DFT results

| Crystal | Symmetry | Case | expt. | Theory | Remark | Result |
|---|---|---|---|---|---|---|
| nickel copper telluride (Ni3Cu3Te) | #12 | - | - | r²SCAN | the magnetic order is undecided | max. atomic moment 0.62 μB; Js 0.04 T; abs(P(EF)) 3 %; energy advantage of parallel spin alignment over the best alternative arrangement -1 meV per magnetic atom |
| VMoS4F | #12 | - | - | r2SCAN+rVV10 | the magnetic order is undecided | max. atomic moment 1.40 μB; Js 0.10 T; abs(P(EF)) 19 %; energy advantage of parallel spin alignment over the best alternative arrangement 0.0 meV per magnetic atom |
| tin tantalum oxide (SnTaO4) | #15 | - | - | r2SCAN+rVV10 | - | V/N 12.6 Å³/atom |
| Cs2VO(SO4)2 | Cc | - | - | r2SCAN+U+rVV10 | - | shear modulus μ 18 GPa; modulus of elasticity in tension 47 GPa |
| cobalt zirconium ruthenium oxide (CoZrRuO6) | #149 | - | - | r2SCAN+U | - | ΔHf -2.01 eV/atom |
| Na2Mn(SeO4)2·2H2O | #14 | - | - | r2SCAN+U | - | shear modulus μ 21 GPa; modulus of elasticity in tension 55 GPa |
| HfNbMn4 intermetallic | #186 | - | - | r²SCAN | - | max. atomic moment 3.12 μB; Js 0.00 T; abs(P(EF)) 0.00 % |
| CsZnSb | P63/mmc | - | - | DD-r2SCANH with spin-orbit coupling | - | calculated energy gap 1.06 eV |
| rubidium rhodium oxide (Rb3RhO2) | #92 | - | - | r²SCAN | - | ΔHf -1.03 eV/atom |
| alpha-PbO2-type manganous fluoride | - | - | - | r2SCAN+U | - | total magnetic moment per atom 0.00 μB/atom |
| indium aluminum phosphide (InAl3P4) | #215 | - | - | r²SCAN | - | theoretical density 3.05 g/cm3; energy above the convex hull of competing phases 12 meV atom⁻¹; atomization energy per atom 3.98 eV/atom |
| FePdPt intermetallic | #12 | - | - | r²SCAN | - | theoretical density 13.74 g/cm3; energy above the convex hull of competing phases 7 meV atom⁻¹; atomization energy per atom 5.06 eV/atom; density of states at the Fermi energy 0.54 per eV per atom |
| lanthanum yttrium copper oxide (La2YCuO5) | #47 | - | - | r²SCAN | - | V/N 16.1 Å³/atom |
| manganese palladium boride (Mn2Pd2B) | #123 | (111) face | - | r²SCAN | - | electron work function 4.27 eV |
| magnesium metagermanate (MgGeO3) | #2 | spin-restricted | MgGeO3 (Pbca): optical gap = 5.68 eV (polycrystal, 295 K, diffuse reflectance) | r²SCAN | - | calculated smallest valence-to-conduction band separation at the same k-point 3.46 eV |
| LiMgTi3VN6 | #5 | double counting: following, bands: pbesol, kelvin: 600 | - | PBEsol+DMFT at 600 K, paramagnetic | - | PM-state E_gap (DMFT) 0.0 eV |
| cesium iron phosphide (CsFe2P4) | #139 | - | - | PBEsol | - | theoretical density 4.99 g/cm3; energy above the convex hull of competing phases 315 meV atom⁻¹; density of states at the Fermi energy 0.44 per eV per atom |
| bismuth iron molybdenum oxide (Bi2FeMoO7) | #9 | element: Fe | - | PBEsol+U+V (U and V by linear response) | - | PBEsol+U+V band gap 1.56 eV |
| bismuth vanadium tetraoxide (BiVO4) | #9 | - | BiVO4 (Pbcn): volume = 13.51 Å³/atom (diffraction) | r²SCAN | - | V/N 12.9 Å³/atom |
| manganese titanium germanide (Mn2TiGe) | #225 | - | - | r²SCAN | - | V/N 14.0 Å³/atom |
| Sr3Au2O4 | C2/m | - | - | r²SCAN | - | ΔHf -2.06 eV/atom |
| Th5FePd14 intermetallic | #12 | (001) face | - | r²SCAN | - | surface energy 1.25 J/m^2 |
| Ti2NbMo | F-43m | - | - | r²SCAN | - | V/N 16.9 Å³/atom |
| Co3Rh intermetallic | #225 | (311) face | - | r²SCAN | - | surface energy 2.48 J/m^2 |